compound	symmetry	case	functional	remark	electron affinity [eV]	experiment
CuSbPCl	P3m1	sheet, 1 layer	HSEsol	doubtful	5.67	-
ordered In0.75Ga0.25Te0.5Se0.5	#8	ultrathin sheet, 1L nanosheet	PBE+D3(BJ)	doubtful	4.27	-
(11-20)-oriented Al2CTe surface	#160	10.8 Å thick film	DFT-LDA	-	4.07	-
ordered Mg0.5Cd0.5S	-	thin film exposing the (11-20) face, t_film ≈ 8 Å, surface ∥ parent {110}_cubic, outermost S → Se	r2SCAN meta-GGA	-	3.71	-
ordered W0.5Mo0.5S1.25Se0.75	#8	ultrathin sheet, 1L nanosheet	HSE06@PBE	doubtful	3.28	-
Bi3SbSeSTe4	-	sheet	DFT (PBEsol)	doubtful	4.43	-
(010)-oriented Al3BP4 surface	#8	9.3 Å thick film	DFT (PBE)	-	4.01	-
ordered WS0.5Se1.5	#12	ultrathin sheet, 2-layer stack	HSE06@PBE	-	3.64	-
ordered TiNCl0.75Br0.25	#42	ultrathin sheet, 2-layer stack	PBE+D3(BJ)	doubtful	6.13	-
(11-20)-oriented Cs2O surface	#166	6.4 Å thick film	AM05	-	0.51	Cs2O (R-3m): electron affinity = 0.6 eV (n-type)
Al5GaN6	-	(10-10) film, about 9 Å thick ({11-20} on the underlying hexagonal axes), with In for the outermost Al	DFT-LDA	-	4.32	-
ordered GeSb2Se0.5Te3.5	#8	ultrathin sheet, 1L nanosheet	rev-vdW-DF2	doubtful	4.26	-
2H-SnS2	P-3m1	sheet, 3 layers	PBEsol+D3(BJ)	-	5.27	SnS2 (P-3m1): electron affinity = 4.16 eV (single crystal, 300 K, slight surface contamination, possible band bending, XPS and IPES)
wurtzite InSb	P63mc	(11-20) surface, 9.4 Å film	HSE06 hybrid DFT	-	3.62	InSb (F-43m): electron affinity = 4.59 eV
α-cristobalite SiO2	P41212	(001) surface, 5.3 Å film	DFT (PBEsol)	-	4.42	SiO2 (amorphous): electron affinity = 0.9 eV (298 K)
(100)-oriented CdZn2Te3 surface	#119	4.4 Å thick film	HSE06@PBE	-	2.88	-
(100)-oriented FeNiSi2 surface	#4	4.5 Å thick film	DFT (PBE)	doubtful	4.81	-
In5P2Sb3	Imm2	(100) surface, 4.4 Å film	DFT-LDA	-	3.89	-
W2MoS5Te	Cm	sheet, 2 layers	DFT (PBE)	doubtful	4.56	-
beta-InSe	#194	ultrathin sheet, 2-layer stack	PBE+D3(BJ)	-	4.58	InSe (layered, R3m): electron affinity = 4.45 eV (few layers)
(010)-oriented InGaAlP3 surface	#8	7.9 Å thick film	WC	-	4.09	-
(100)-oriented SnSi2Ge3 surface	#119	H-terminated 6.1 Å slab	HSE06@PBE	-	3.11	-
(11-20)-oriented InGaZnO4 surface	#160	5.0 Å thick film	PBE0+D4	doubtful: the cell's symmetry or starting geometry may have kept it from a lower structure	3.91	-
(11-20)-oriented In2SiS surface	#160	6.4 Å thick film	DFT-LDA	-	4.83	-